Calculated properties

Q: What does PBEsol give for Y2Sc3GaN6 (C2/m) (remark: doubtful: it relaxed to a cell whose proportions differ from the given one's by over 8%)?
A: The theoretical widest gap near the Fermi level is 0.231 eV and the theoretical gap between filled and empty levels is 0.231 eV.

Q: What does PET-MAD-S 1.6 (machine-learned potential) give for AgCuAl2Se4 (Amm2)?
A: The volume is 23 Å³/atom.

Q: What does r2SCAN give for FePO4 (C2221) (remark: not the ground state)?
A: The largest spin moment on one atom is 3.930 μB.
In experiments on FePO4 (Pnma), the ordered moment is 4.15 μB (for Fe, at 2 K, by neutron diffraction, on a powder).

Task: estimate the MACE-MPA-0 (machine-learned potential) result for lanthanum on the yttrium site in YGa3 (Pm-3m) (1 of 8 replaced).
Answer: substitution energy 0.3 eV

Task: estimate the HSE12s result for a (010) slab of YNiZn3 (P21/m) (t_film = 8.0 Å).
Answer: density of states within about 0.2 eV of the Fermi level 0.439 states/eV per atom

Q: What does WC give for a neutral Pt vacancy (next to 8 Pt and 4 W) in WPt6Ag (P4/mmm) (32-atom cell, from the pure elements) (remark: doubtful: it includes the strain energy of another functional's geometry)?
A: The formation energy is 1.8 eV.

Q: What does r2SCAN give for a neutral palladium monovacancy (site 3 of 5) in ordered Ba0.5Ca0.5Pd5 (Pmmm) (calculated in a cell of 24 atoms)?
A: The mean outward shift of the defect site's first shell of neighbours is -0.041 Å and the largest shift of a host atom is 0.114 Å.

Task: estimate the r2SCAN result for Cs4BeP2 (R-3m).
Answer: volume 41 Å³/atom

Task: estimate the r2SCAN50 result for Sr5Bi2O2 (P4/mmm).
Answer: theoretical band gap 3.4 eV

Q: What does r2SCAN give for chromium on the tellurium site (4-fold site) in Ga2Te5 (I4/m) (1 of 20 replaced)?
A: The theoretical widest gap near the Fermi level is 1.301 eV and the theoretical gap between filled and empty levels is 1.301 eV.
Experiment gives Ga2Te5 (I4/m) a smallest direct gap of 1.36 eV (film, optical absorption corrected for scattering).

Task: estimate the HSE06+D3 result for a sheet of Ga2TeSe (P63mc) (3 layers).
Answer: mean distance to the nearest neighbour 2.508 Å, height between the outermost atoms 21.81 Å and mean spacing of the layers 8.476 Å

Q: What does optB88-vdW give for a (100) slab of Pb3Sn2SSe4 (I4/mmm) (t_film = 4.2 Å)?
A: The electron affinity is 3.5 eV.

Q: What does HSE06 give for a neutral chromium monovacancy in CrCo2Ga (P4/mmm) (calculated in a cell of 32 atoms)?
A: The density of states within about 0.4 eV of the Fermi level is 0.477 states/eV per atom.

Q: What does PBEsol give for CoAg3Al4 (C222)?
A: The density of states within about 0.4 eV of the Fermi level is 0.385 states/eV per atom.

Q: What does optB88-vdW give for Ta (Im-3m)?
A: The volume is 18 Å³/atom.
Experiment gives it a volume of 18.01 Å³/atom (diffraction).

Task: estimate the r2SCAN result for SrCaIr2In8 (Pmm2).
Answer: volume 24 Å³/atom

Q: What does DD-RSH-CAM give for wolframite-type InNbO4?
A: The theoretical widest gap near the Fermi level is 6.021 eV and the theoretical gap between filled and empty levels is 6.021 eV.

Q: What does r2SCAN give for the (11-20) surface of MgZnSSe (R3m) (6.0 Å film)?
A: The mean distance to the nearest neighbour is 2.341 Å, the distance between the film's outermost nuclei is 4.298 Å and the shortest distance between two atoms is 2.241 Å.

Task: estimate the HSE06 result for a (100) slab of ordered InP0.5Sb0.5 (C2) (t_film = 10.9 Å).
Answer: surface energy 0.5 J/m2

Q: What does rev-vdW-DF2 give for a (10-10) slab of NbTi2C3 (P-3m1) (t_film = 5.3 Å)?
A: The theoretical band gap is 0.0 eV.

Q: What does HSE06 give for selenium on the antimony site in Ga4NAs2Sb (I-4) (1 of 4 replaced)?
A: The theoretical widest gap near the Fermi level is 0.289 eV and the theoretical gap between filled and empty levels is 0.000 eV.

Task: estimate the mBEEF result for niobium on the titanium site in Zr3TiWSi3 (P-6c2) (1 of 4 replaced) (remark: doubtful: it includes the strain energy of another functional's geometry).
Answer: substitution energy 0.2 eV

Task: estimate the HSE06 result for a neutral Te-on-Sb antisite in a sheet of MnSbTe (36-atom cell, from the pure elements) (remark: doubtful: it includes the strain energy of another functional's geometry).
Answer: formation energy -0.3 eV

Q: What does LDA give for a neutral aluminum monovacancy (site 2 of 4) in ordered Ga0.125Al0.875N (Fmm2) (calculated in a cell of 48 atoms) (remark: doubtful: the moment doesn't fit the electron count, so bands are partly filled on this k-mesh)?
A: The net spin moment of the cell is 1.584 μB and the largest spin moment on one atom is 0.352 μB.

Task: estimate the PBEsol+D3 result for InGaAl4Sb2As4 (Cm) (remark: doubtful: it includes the strain energy of another functional's geometry).
Answer: energy of mixing from InGaAl4Sb6 and InGaAl4As6 in the Cm structure 22.28 meV/atom

Task: estimate the PBEsol result for a neutral titanium monovacancy (site 2 of 2) in Ti2AlN (R3m) (calculated in a cell of 28 atoms).
Answer: density of states within about 0.4 eV of the Fermi level 0.466 states/eV per atom

Task: estimate the PBEsol result for scandium on the erbium site in double perovskite Cs2NaErCl6 (1 of 4 replaced).
Answer: lattice constant a 10.58 Å, mean distance from the doped site to its 6 nearest neighbours 2.480 Å and change in volume per atom -1.368 %

Q: What does PET-OMat-S (machine-learned potential) give for a (10-10) slab of Mg2Pd3Sb (P-3m1) (t_film = 11.7 Å)?
A: The surface energy is 1.0 J/m2.

Task: estimate the r2SCAN result for Cs2Mg2Zn6As3P3 (C2).
Answer: volume 23 Å³/atom

Q: What does SCAN give for the (11-20) surface of MgSnO3 (R3c) (10.5 Å film)?
A: The electron affinity is 5.4 eV.

Task: estimate the PET-OMat-S (machine-learned potential) result for a (001) slab of MoRh2 (Pnma) (t_film = 8.2 Å).
Answer: surface energy 2.7 J/m2

Task: estimate the r2SCAN+D3(BJ)-ATM result for the (11-20) surface of RbK5P2 (P3m1) (11.3 Å film).
Answer: electron affinity 2.0 eV